Calculated properties

PbLa6O4(PO4)4 [P-1, #2] was studied in HSE, where its optical permittivity ε_opt equals 3.42, its lowest optical phonon frequency at Γ equals -28 cm^-1 and its maximum zone-center phonon frequency with LO-TO splitting equals 1165 cm^-1.

palladium(II) fluoride (PdF2) [I4/m, #87] was studied in r²SCAN, where its crystal density equals 4.57 g/cc, its E_compound − E_competing phases equals 63 meV/atom and its atomisation energy per atom equals 3.30 eV atom⁻¹. When PdF2 (phase not stated) is measured, the cohesive energy is 3.46 eV per atom (heats of formation). When PdF2 (tetragonal, P42/mnm) is measured, the density is 5.8 g/cm³.

Within r²SCAN, Ba4PtCu3 [Amm2, #38] is found to have a V/N of 32 A^3/atom.

Within r²SCAN, Sr2Pt2Al [C2/c, #15] is found to have a shear modulus of elasticity of 33 GPa and an E of 87 GPa.

Rb12U5IBr36 [P-1, #2] was studied in r2SCAN+U, where its ΔE_f equals -1.7 eV atom⁻¹.

Within HSE, Pb3Sn7O20 [Cmmm] is found to have a calculated energy band gap of 1.7 eV.

Within HSE, TlLa11Nb4O28 [Pm, #6] is found to have a calculated electronic band gap E_g with SOC included of 3.45 eV, a crystal density of 6.42 g/cc and an E_compound − E_competing phases of 23 meV/atom.

LiNiSn [Pnma, #62] was studied in r²SCAN, where its net spin moment equals 0.0 Bohr magnetons per atom.

Within a search for surface states (r2SCAN+rVV10), MgIn2Te4 [Pmn21] is found to have a calculated portion of the bandgap spanned by surface states of 0.11 eV, a calculated energy by which filled surface states extend into the bandgap of 0.11 eV and a calculated extension of empty surface states into the gap from the conduction band edge of 0.00 eV.

MgCdSn2As4 [I-4, #82] was studied in r2SCAN+rVV10, where its crystal elongation from the Wulff construction equals 1.03, its equilibrium morphology flatness equals 1, its percentage of total facet area from the dominant form in the equilibrium morphology equals 34 %, its Wulff-shape surface energy Σγ_hkl A_hkl/ΣA_hkl equals 0.76 J m⁻², its energy of formation of a 5 nm nanocrystal equals -0.127 eV atom⁻¹ and its particle sphericity from the Wulff construction equals 0.96.

Within r²SCAN, NaMn7Ir6As [P4/nmm, #129] is found to have a shear modulus of elasticity of 87 GPa and an E of 212 GPa.

Within r²SCAN, Ga7AlO12 [P-1] is found to have a crystal density of 5.68 g/cc, an E_compound − E_competing phases of 2 meV/atom and an atomisation energy per atom of 5.12 eV atom⁻¹.

Within r2SCAN+U, NaLi2VO4 [I-42m, #121] is found to have a crystal density of 2.80 g/cc and an E_compound − E_competing phases of 12 meV/atom.

A15 Zr3Au was studied in LAK, where its V/N equals 22 A^3/atom. In experiments on it, the volume is 20.64 Å³/atom (diffraction).

Within GGA-PBEsol, HfZrPd [P4/nmm] is found to have a bulk modulus B of 133 GPa.

GeSiS4 [I-4, #82] was studied in HSE, where its calculated direct band gap equals 3.81 eV and its calculated electronic band gap E_g with SOC included equals 3.57 eV.

Ba2CdAs2 [Cmc21, #36] was studied in DD-RSH-CAM with spin-orbit coupling, where its calculated energy band gap equals 1.1 eV.

NaTa4Ni20Cu4Te4 [P4/mmm, #123] was studied in r2SCAN+rVV10, where its bulk modulus B equals 76 GPa.

Within r²SCAN, the Al2SiO (01-12) surface [R-3m, #166] is found to have a γ_surf of 0.4 J m⁻².

CdBe3Se4 [I-42m, #121] was studied in HSE, where its calculated energy band gap equals 3.5 eV.

Within r²SCAN, Ca3SnO [P63/mmc, #194] is found to have a net spin moment of 0.0 Bohr magnetons per atom.

BaBiO2(NO3) [Cm] was studied in HSE, where its calculated direct band gap equals 3.54 eV and its calculated electronic band gap E_g with SOC included equals 3.37 eV.

ThNH [Pnma, #62] was studied in r²SCAN, where its V/N equals 14 A^3/atom.

Within r2SCAN+rVV10, Ba2PF [R-3m, #166] is found to have a calculated energy band gap of 1.3 eV.

Within HSE, Sr2(CN2)F2 [P-3m1, #164] is found to have a calculated direct band gap of 5.05 eV.

the Te4S5 (100) surface [C2, #5] was studied in r2SCAN+rVV10, where its valence band maximum below the vacuum level equals 5.2 eV.

A neutral Al vacancy in Ta4AlC3 [P63/mmc] was studied in r²SCAN, where its change in net spin moment caused by a single vacancy equals 0.00 μB.

Within r²SCAN, LiMo2O6 [P42/mnm] (remark: the magnetic order is undecided) is found to have a maximum local moment m_max of 0.13 μB, a saturation magnetic polarisation J_s of 0.05 T, a spin polarization ratio at the Fermi energy (absolute value) of 29 % and an energy of the lowest non-ferromagnetic order relative to the ferromagnetic state of 3 meV per magnetic atom.

Within r²SCAN, Zr2NbGe2 [P4/mbm] is found to have a minimum plasma frequency over all directions of 3.21 eV, a largest principal plasma frequency of 3.57 eV, a plasma frequency along the a axis of 3.57 eV, a plasma frequency along the b axis of 3.57 eV, a Drude plasma frequency for E ∥ c of 3.21 eV and an rms Fermi velocity of 4.79 10⁵ m/s.

Within r2SCAN+rVV10, CsTbBr4 [P-1, #2] is found to have a conduction-band density of states effective mass of 2.22 m_0, a hole DOS mass of 5.98 m_0, a minimum CB to CB+1 separation ΔE_min around the CBM of 0.30 eV, a lightest principal electron mass of 1.02 m_0, a maximum directional electron effective mass of 4.23 m_0 and an energy separation between the CBM and the opposite-spin conduction band edge of 0.00 eV.

Within r²SCAN, the Ta4PtC3 (10-10) surface [P63/mmc, #194] is found to have a WF of 3.9 eV.

selenium dioxide (SeO2) [Ama2, #40] was studied in r²SCAN, where its r2SCAN electronic dielectric constant equals 3.78.